Computed values

At the HSE06 hybrid DFT level, neutral interstitial silver (Ag_i) in Ba2Ag4BiAs3 (No. 115) (periodic cell with 30 atoms) shows a density of electronic states g(E) within roughly 0.4 eV on either side of the Fermi level of 0.180 states/eV per atom. At the r2SCAN+SOC level, a neutral Mg-on-Pd antisite in Mg3Pd2AuGa3 (P-62m) (27-atom cell) (remark: doubtful) shows a density of electronic states g(E) within roughly 0.4 eV on either side of the Fermi level of 0.282 states/eV per atom. According to r2SCAN+rVV10, a neutral missing oxygen atom (v_O) in Y3InO (No. 194) (30-atom host supercell, chemical potentials taken from the elemental phases) (remark: doubtful: it includes the strain energy of another functional's geometry) has a formation enthalpy of 6.59 eV. According to HSE06 hybrid DFT, the (010) surface of Ti3Se4 (No. 12) (3.5 Å thick layer) (remark: doubtful) has a calculated E_gap of 0.42 eV. In experiments on bulk Ti3Se4 (C2/m), the band gap is 0 eV (metallic, no gap). At the r2SCAN+D3(BJ)-ATM level, ZrIr2In (No. 139) shows a heat of formation of -0.74 eV atom⁻¹. At the PET-OMat-S (machine-learned potential) level, a lead atom occupying a bismuth lattice site (Pb_Bi) in Pd3AuBi2Sb6 (No. 148) (sublattice concentration 1/8) shows an energy of substitution of 0.15 eV. According to HSE06 hybrid DFT, a neutral rhodium antisite on the tantalum site (Rh_Ta) in TaRhCu2 (No. 119) (36-atom host supercell, chemical potentials taken from the elemental phases) (remark: doubtful: it includes the strain energy of another functional's geometry) has a formation enthalpy of 0.41 eV. At the r2SCAN meta-GGA level, a slab cut parallel to the (101) plane of Th2Ge (about 12 Å thick, with zinc in place of the outermost germanium) shows a density of electronic states g(E) within roughly 0.2 eV on either side of the Fermi level of 1.075 states/eV per atom. At the PBEsol+DMFT level, the (001) surface of Ni4Al (No. 87) (3.5 Å thick layer) shows a largest local d moment surviving at long times in the paramagnet of 0.293 μ_B, a largest instantaneous d-shell magnetic moment of 1.003 μ_B and a quasi-particle mass in units of the bare band mass of 2.262. According to r2SCAN meta-GGA, a neutral O interstitial in CaPtZnAl2 (I4mm) (25-atom cell) has a density of electronic states g(E) within roughly 0.4 eV on either side of the Fermi level of 0.407 states/eV per atom. At the DFT (PBEsol) level, a lithium atom occupying a zinc lattice site (Li_Zn) (next to 4 Se) in HgZnSeTe (No. 115) (sublattice concentration 1/8) shows an energy of substitution of -0.50 eV. At the optPBE-vdW level, LuSi (No. 11) shows a volume of 20.2 A^3/atom. At the r2SCAN meta-GGA level, a neutral missing zinc atom (v_Zn) (site 2 of 3) in Mg3CdZn3O7 (No. 8) (periodic cell with 28 atoms) shows an average outward displacement of the defect's nearest neighbors of 0.296 Å and a maximum change in position of a host atom of 0.365 Å. According to HISS, an ultrathin sheet of HfSnPtS6 (No. 149) (1L) has a calculated E_gap of 2.87 eV. At the r2SCAN meta-GGA level, the (010) surface of PbSbO2I (No. 11) (10.6 Å thick layer) shows a calculated E_gap of 2.68 eV. In experiments on bulk PbSbO2I (alloy, I4/mmm), the band gap is 2.48 eV (UV/Vis diffuse reflectance). At the PET-OMat-S (machine-learned potential) level, a neutral missing scandium atom (v_Sc) (site 1 of 2) in Sc3Hf2ZrN6 (No. 12) (36-atom host supercell, chemical potentials taken from the elemental phases) shows a formation enthalpy of 3.73 eV. At the N12 level, a silver atom occupying a rhodium lattice site (Ag_Rh) in RhPdCuIn (No. 216) (sublattice concentration 1/8) shows a density of electronic states g(E) within roughly 0.4 eV on either side of the Fermi level of 0.310 states/eV per atom. At the DFT (PBEsol) level, a neutral missing iodine atom (v_I) in Rb2MnI6 (No. 225) (periodic cell with 36 atoms) (remark: doubtful: the moment doesn't fit the electron count, so bands are partly filled on this k-mesh) shows a total magnetic moment per cell of 13.23 μ_B and a maximum site-projected spin moment of 3.665 μ_B. At the r2SCAN meta-GGA level, the (100) surface of AcZnAsO (No. 129) (8.3 Å thick layer) shows a valence band maximum below the vacuum level of 3.75 eV. According to optB88-vdW, a tin atom occupying a gallium lattice site (Sn_Ga) in InGa2 (No. 227) (sublattice concentration 1/16) (remark: doubtful) has a density of electronic states g(E) within roughly 0.4 eV on either side of the Fermi level of 0.437 states/eV per atom. At the r2SCAN meta-GGA level, ZrCuSn (P31m) shows a lattice constant a of 6.553 Å and a unit-cell parameter c of 4.572 Å. At the r2SCAN meta-GGA level, RuNi2Cu2 (No. 166) shows a volume of 11.6 A^3/atom. At the PET-OMat-S (machine-learned potential) level, a neutral Zn vacancy in CsCuZnSe2 (Cmme) (30-atom cell, from the pure elements) shows a formation enthalpy of 2.07 eV. At the AM05 level, the (100) surface of Mg3MoN4 (No. 12) (9.0 Å thick layer) shows a calculated minimum direct energy gap of 2.365 eV. At the sX-LDA level, an ultrathin sheet of C3NH5Br shows a calculated width of the largest electronic gap close to EF of 4.875 eV and a calculated HOMO-LUMO energy gap ΔEHL of 4.875 eV. According to DFT (PBEsol), an arsenic atom occupying a selenium lattice site (As_Se) in Bi3SeS3 (No. 11) (sublattice concentration 1/4) has a density of electronic states g(E) within roughly 0.4 eV on either side of the Fermi level of 0.305 states/eV per atom. According to PBEsol+D3(BJ), the (010) surface of Cs2AgCl7 (No. 139) (11.3 Å thick layer) has an electron affinity χ of 6.00 eV. According to DFT (PBEsol), P substituting for Ge (site 1 of 3) in Si8C5Ge3 (Cm) (1 in 6) (remark: doubtful: it relaxed to a cell whose proportions differ from the given one's by over 8%) has a density of electronic states g(E) within roughly 0.4 eV on either side of the Fermi level of 0.165 states/eV per atom. At the DFT-LDA level, a bismuth atom occupying a manganese lattice site (Bi_Mn) in Cd2MnHgTe4 (No. 25) (sublattice concentration 1/4) (remark: doubtful: the moment doesn't fit the electron count, so bands are partly filled on this k-mesh) shows a total magnetic moment per cell of 4.71 μ_B and a maximum site-projected spin moment of 4.608 μ_B. According to WC, a niobium atom occupying a calcium lattice site (Nb_Ca) in CaGe2O5 (No. 2) (Nb doping level: 25%) (remark: doubtful: the moment doesn't fit the electron count, so bands are partly filled on this k-mesh) has a total magnetic moment per cell of 2.031 μ_B and a maximum site-projected spin moment of 1.411 μ_B. According to HSE06 hybrid DFT, the (10-11) surface of Au4Zn (No. 166) (10.0 Å thick layer) has a density of electronic states g(E) within roughly 0.2 eV on either side of the Fermi level of 0.292 states/eV per atom. At the r2SCAN meta-GGA level, Cd4ZnHgS4Se2 (No. 8) shows a calculated E_gap of 1.20 eV.